When CuGaSeTe [P3m1] is calculated with PBE+D3(BJ), the mean atomic volume is 24.1 Å³/atom.
Experiment gives unstrained LiFe6Ge4 (R-3m) a volume of 13.13 Å³/atom (diffraction). When LiFe₆Ge₄ [R-3m] (ε_biax = +1.5% in the (0001) plane) is calculated with DFT-PBEsol, the mean atomic volume is 12.6 Å³/atom.
We ran DFT-PBE on La₂ScBiO₆ [Fm-3m] and found that its mean atomic volume is 15.7 Å³/atom.
We ran DFT-PBE on Ti₂TaCo₃Ge₃ [Amm2] and found that its mean atomic volume is 13.9 Å³/atom.
When Ag₃Cu₃Al₂ [R-3m] is calculated with PET-OMat-S (machine-learned potential), the mean atomic volume is 14.8 Å³/atom.
We ran PBE+U on CuNiNbO₄ [P4₁22] and found that its mean atomic volume is 12.8 Å³/atom.
When Sr2FeAl3O8 [P21] is calculated with PBE+U, the mean atomic volume is 14.6 Å³/atom.
We ran PET-OMat-S+D3(BJ) (machine-learned potential) on VSnS4 [P3m1] (+0.5% biaxial strain in the (0001) plane) and found that its mean atomic volume is 20.1 Å³/atom.
When CuAu-ordered Ga2SbAs [P-4m2] is calculated with DFT-PBEsol, the mean atomic volume is 25.6 Å³/atom.
We ran DFT-PBE on TaNb₃P₄ [Cmmm] and found that its mean atomic volume is 16.3 Å³/atom.
When Ba₂TiSnO₆ [P4/mmm] (ε_biax = -0.5% in the (001) plane) is calculated with rigid-ion Morse (force field), the mean atomic volume is 13.4 Å³/atom.
In experiments on C (Fd-3m), the volume is 5.67 Å³/atom (303 K, diffraction). When carbon [Ia-3] is calculated with revPBE, the mean atomic volume is 5.7 Å³/atom.
Experiment gives ScAlO3 (Pnma) a volume of 9.30 Å³/atom (diffraction). We ran DFT-r2SCAN on scandium orthoaluminate [R32] and found that its mean atomic volume is 10.1 Å³/atom.
We ran DFT-r2SCAN on In₂Ga₅As₇ [P1] (ε_biax = -1.2% in the (100) plane) and found that its mean atomic volume is 23.9 Å³/atom.
In the lab, BiFeO3 (R3c) shows a volume of 12.47 Å³/atom (295 K, diffraction). We ran DFT (LDA) on bismuth iron oxide [R3c] and found that its mean atomic volume is 10.9 Å³/atom.
We ran vdW-DF-cx on InGaSe2 [P4/mmm] (+4.5% biaxial strain in the (001) plane) and found that its mean atomic volume is 24.1 Å³/atom.